First-principles data

According to RS-DDH, a Bi-on-Sn substitution (Bi_Sn) in O3PbSn [No. 148] (1 of 8 replaced) (remark: doubtful) has a computed widest gap near the Fermi level of 1.842 eV. When undoped O3PbSn (Fd-3m) is measured, the band gap is 2.8 eV (powder, UV-vis diffuse reflectance).
At the r²SCAN level, the (110) surface of Pt5ScZn4 [No. 123] (4.1 Å thick film) shows a surface energy of 1.6 J/m².
According to vdW-DF2, a S-on-N substitution (S_N) (4-fold site) in Ba5F2N4Ta [No. 8] (1 of 12 replaced) has a density of states within about 0.4 eV of the Fermi level of 0.250 states/eV per atom.
At the rev-vdW-DF2 level, a N-on-Ge substitution (N_Ge) (site 2 of 2) in Ge2Si9Sn [No. 146] (1 of 8 replaced) shows a net spin moment of the cell of 0.988 μB and a largest spin moment on one atom of 0.238 μB.
According to HSE06, the (110) surface of Heusler GaRu2V (4.2 Å thick film) has a work function of 4.7 eV.
According to r²SCAN, In substituting for Mg (next to 8 Mg) in Mg14YSc [P4/mmm] (3.57% In) (remark: doubtful: differences from other cells or methods may come from unequal k-meshes, smearings or other settings) has a lattice constant a of 6.922 Å, a lattice constant c of 7.722 Å, a mean distance from the doped site to its 8 nearest neighbours of 3.043 Å and a change in volume per atom of -0.273 %.
According to PBEsol, AgAl2Ba [No. 12] has a volume of 26 Å³ per atom.
According to rVV10, a W-on-Mo substitution (W_Mo) in Mo2S8VZr [No. 44] (1 of 4 replaced) has a substitution energy of 0.2 eV.
According to LDA, a slab cut parallel to the (10-10) plane of Ru5W (film thickness ca. 8 Å, Miller–Bravais indices {11-20} in the hexagonal parent, Co substitution at the outermost Ru positions) has a net magnetic moment of 0.6 μB per atom.
At the HISS level, AgGaS2 [Pna21] shows a computed band gap of 2.9 eV. Experimentally, AgGaS2 (Pna21) has a band gap of 2.7 eV (nanostructure, 295 K, optical absorption).
According to r2SCAN+rVV10, the (010) surface of HgSeTe4Zn4 [No. 8] (4.3 Å thick film) has a computed smallest direct gap of 2.370 eV.
At the HSE06 level, a slab cut parallel to the (101) plane of SiW (roughly 11 Å in thickness, outermost Si sites occupied by Ge) shows a computed band gap of 0.0 eV.
At the PBE0 level, a Cs-on-Fr substitution (Cs_Fr) in AlF6Fr2Li [No. 164] (1 of 6 replaced) (remark: doubtful: the cell isn't fully relaxed) shows a computed widest gap near the Fermi level of 9.341 eV and a computed gap between filled and empty levels of 9.341 eV.
According to PBEsol, As substituting for Sn in Cu2SnTe3 [Cm] (1 in 5) has a density of states within about 0.4 eV of the Fermi level of 0.275 states/eV per atom.
At the BEEF-vdW level, W substituting for V (site 2 of 4) in V3S5 [P-1] (1 in 12) (remark: doubtful: it includes the strain energy of another functional's geometry) shows a substitution energy of 1.0 eV.
At the HSE06 level, N substituting for Se (site 2 of 3) in TiMo3S5Se3 [Cm] (1 in 6) (remark: doubtful: it includes the strain energy of another functional's geometry) shows a substitution energy of 1.7 eV.